{"formula": "L12 TiRh3", "lab value": "Debye temperature 526 K (calorimetric)", "xc": "DFT-PBEsol", "VRH Poisson's ratio": 0.265, "polycrystalline longitudinal sound velocity [km s⁻¹]": 6.486, "polycrystalline transverse sound velocity [km s⁻¹]": 3.667, "Debye temperature Θ_D from the average sound velocity [K]": 507.4}
{"formula": "NiAs-type MgSe", "xc": "revTPSS", "V/N [A^3/atom]": 20.6}
{"formula": "zinc-blende ZnO", "case": "-1.2% (001) biaxial strain", "lab value": "unstrained ZnO (P63mc): volume 11.90 Å³/atom (293 K, diffraction)", "xc": "PBE+D3", "V/N [A^3/atom]": 12.1}
{"formula": "CdAg2S2", "sg": "P-3m1", "xc": "vdW-DF-C09", "bulk elastic modulus [GPa]": 90}
{"formula": "Ca3BN3", "sg": "P4/mmm", "case": "-2.4% (001) biaxial strain", "xc": "PBEsol on HSE06 bands + SOC", "300 K electron mobility averaged over x, y and z [cm²/Vs]": 116.7, "mean mobility of electrons parallel to the strained plane at room temperature [cm²/Vs]": 107.2, "out-of-plane electron mobility at room temperature under in-plane strain [cm²/Vs]": 135.6}
{"formula": "HfSiC2", "sg": "R3m", "case": "+1% uniaxial strain along [0001]", "xc": "HSE06@PBE", "computed direct gap E_g,dir [eV]": 2.118}
{"formula": "In2PSb", "sg": "P-4m2", "xc": "DFT (LDA)", "lowest optical phonon frequency at Γ (imaginary shown as negative) [cm-1]": 48.91}
{"formula": "wurtzite BN", "case": "at p = 2.5 GPa", "lab value": "BN (F-43m) at ambient pressure: volume 5.91 Å³/atom (diffraction)", "xc": "MACE-MPA-0 (machine-learned potential)", "V/N [A^3/atom]": 5.8}
{"formula": "TaNbMo", "sg": "P3m1", "xc": "PET-OMat-S (machine-learned potential)", "lowest optical phonon frequency at Γ (imaginary shown as negative) [cm-1]": 134.2}
{"formula": "Li2PtSb", "sg": "F-43m", "xc": "DFT (LDA)", "computed bandgap [eV]": 0.00}
{"formula": "ZrV2C3", "sg": "I4/mmm", "case": "in the ZrTa2C3 lattice", "xc": "DFT-PBEsol", "average DOS within approximately ±0.2 eV of the Fermi level [states/eV per atom]": 0.675, "isotropically averaged Drude plasma energy [eV]": 4.229, "in-plane Drude plasma frequency [eV]": 4.286, "Drude plasma frequency for light polarized along c [eV]": 4.112, "direction-averaged ρλ [10⁻¹⁶ Ω m²]": 9.584, "product of resistivity and electron mean free path in the ab plane [10⁻¹⁶ Ω m²]": 9.314}
{"formula": "Ta2NbCN2", "sg": "P3m1", "xc": "DFT-r2SCAN", "average DOS within approximately ±0.2 eV of the Fermi level [states/eV per atom]": 0.392, "isotropically averaged Drude plasma energy [eV]": 3.992, "in-plane Drude plasma frequency [eV]": 4.792, "Drude plasma frequency for light polarized along c [eV]": 1.375, "direction-averaged ρλ [10⁻¹⁶ Ω m²]": 14.10, "product of resistivity and electron mean free path in the ab plane [10⁻¹⁶ Ω m²]": 9.778}
{"formula": "TeSe3", "sg": "R-3c", "xc": "DFT (LDA)", "average DOS within approximately ±0.2 eV of the Fermi level [states/eV per atom]": 0.536}
{"formula": "HfNbN", "sg": "P4/nmm", "case": "in the TaNbN lattice", "xc": "DFT-PBEsol", "out-of-plane (c-axis) ρλ product [10⁻¹⁶ Ω m²]": 13.94}
{"formula": "Ru3Rh", "sg": "P-6m2", "xc": "MACE-MPA-0 (machine-learned potential)", "remark": "without LO-TO splitting", "highest-frequency Γ mode without LO–TO splitting [cm-1]": 228}
{"formula": "rock-salt SnAs", "sg": "Fm-3m", "xc": "DFT-r2SCAN", "average DOS within approximately ±0.2 eV of the Fermi level [states/eV per atom]": 0.308, "mean Fermi speed [10⁵ m/s]": 15.06, "isotropically averaged Drude plasma energy [eV]": 8.792, "direction-averaged ρλ [10⁻¹⁶ Ω m²]": 9.646}
{"formula": "TiAgCuAl", "sg": "P4mm", "xc": "DFT-PBEsol", "V/N [A^3/atom]": 14.7}
{"formula": "LuScInN3", "sg": "I4mm", "xc": "HSEsol", "computed direct gap E_g,dir [eV]": 1.517}
{"formula": "bcc Ta", "case": "+1% biaxial strain parallel to (001), zero out-of-plane strain", "lab value": "unstrained Ta (Im-3m): plasma energy 7.2 eV (295 K, Drude fit), plasma energy 6.2 eV", "xc": "DFT-r2SCAN", "average DOS within approximately ±0.2 eV of the Fermi level [states/eV per atom]": 1.279, "mean Fermi speed [10⁵ m/s]": 6.033, "isotropically averaged Drude plasma energy [eV]": 8.659, "in-plane Drude plasma frequency [eV]": 8.614, "Drude plasma frequency for light polarized along c [eV]": 8.750, "direction-averaged ρλ [10⁻¹⁶ Ω m²]": 4.423}
{"formula": "fluorite-type AuAl2", "lab value": "Debye temperature 297 K (CaF2 type, calorimetric, from 1.4-4.2 K heat capacity, low-temperature calorimetry)", "xc": "PET-OMAD-S (machine-learned potential)", "polycrystalline longitudinal sound velocity [km s⁻¹]": 4.415, "polycrystalline transverse sound velocity [km s⁻¹]": 2.171, "Debye temperature Θ_D from the average sound velocity [K]": 276.8}
{"formula": "B1 SrS", "lab value": "band gap 4.1 eV (298 K)", "xc": "PBE0@PBE", "computed bandgap [eV]": 4.17}
{"formula": "TaWNb2", "sg": "Fm-3m", "case": "in the TaWMo2 lattice", "xc": "DFT-PBEsol", "intrinsic resistivity at 300 K [μΩ-cm]": 7.0}
{"formula": "InP", "lab value": "a = 5.868 Å (300 K), density 4.79 g/cm³ (theoretical density)", "xc": "DFT-PBEsol", "lattice parameter a [Å]": 5.881, "crystallographic density D_x [g/cc]": 4.760, "average nearest-neighbor distance [Å]": 2.547, "min. P–1NN distance [Å]": 2.547, "longest P bond length in the first coordination shell [Å]": 2.547}
{"formula": "CsCl-type LaCd", "case": "at p = 1 GPa", "lab value": "LaCd (Pm-3m) at ambient pressure: volume 29.89 Å³/atom (diffraction)", "xc": "DFT-PBEsol", "V/N [A^3/atom]": 28.2}
{"formula": "WHfSi", "sg": "I4mm", "xc": "AM05", "V/N [A^3/atom]": 16.4}
{"formula": "rock-salt ScSb", "sg": "Fm-3m", "xc": "DFT-r2SCAN", "average DOS within approximately ±0.2 eV of the Fermi level [states/eV per atom]": 0.146, "isotropically averaged Drude plasma energy [eV]": 2.625, "direction-averaged ρλ [10⁻¹⁶ Ω m²]": 50.12}
{"formula": "Ag", "case": "at p = 4.5 GPa", "xc": "DFT-PBE", "remark": "doubtful", "average DOS within approximately ±0.2 eV of the Fermi level [states/eV per atom]": 0.257}
{"formula": "alpha-NaAlO2", "xc": "PET-OMAD-S (machine-learned potential)", "directionally averaged lattice thermal conductivity κ_L at room temperature [W/mK]": 18.18, "κ_lat ⊥ c at room temperature [W/mK]": 22.10, "c-axis component of the lattice thermal conductivity tensor at room temperature [W/mK]": 10.34, "isotropic average of the lattice thermal conductivity tensor at room temperature in the absence of isotopic disorder [W/mK]": 18.19}
{"formula": "layered LiCoO2", "sg": "R-3m", "lab value": "a = 2.817, c = 14.059 Å (powder), density 5.1 g/cm³ (layered, theoretical density)", "xc": "DFT-PBEsol", "lattice parameter a [Å]": 2.815, "cell length c [Å]": 13.82, "crystallographic density D_x [g/cc]": 5.143, "average nearest-neighbor distance [Å]": 1.952, "average distance from Li to its 6 nearest neighbors [Å]": 2.083}
{"formula": "In", "sg": "I4/mmm", "case": "+3% shear strain between [001] and [100]", "xc": "DFT-PBE", "average DOS within approximately ±0.2 eV of the Fermi level [states/eV per atom]": 0.439, "mean Fermi speed [10⁵ m/s]": 15.09, "strain-induced change in total energy [meV/atom]": 0.534, "tangential stress [GPa]": 0.190}
{"formula": "ScGaN2", "sg": "P3m1", "xc": "DFT-PBEsol", "computed bandgap [eV]": 2.18}
{"formula": "half-Heusler LiZnN", "case": "at p = 5 GPa", "lab value": "LiZnN (antifluorite type, F-43m) at ambient pressure: density 4.61 g/cm³; LiZnN (C1_b, F-43m) at ambient pressure: a = 4.877 Å (ordered)", "xc": "DFT-PBEsol", "lattice parameter a [Å]": 4.794, "crystallographic density D_x [g/cc]": 5.205, "average nearest-neighbor distance [Å]": 2.076, "min. Li–1NN distance [Å]": 2.076, "longest Li bond length in the first coordination shell [Å]": 2.076, "change in cell volume [%]": -3.231}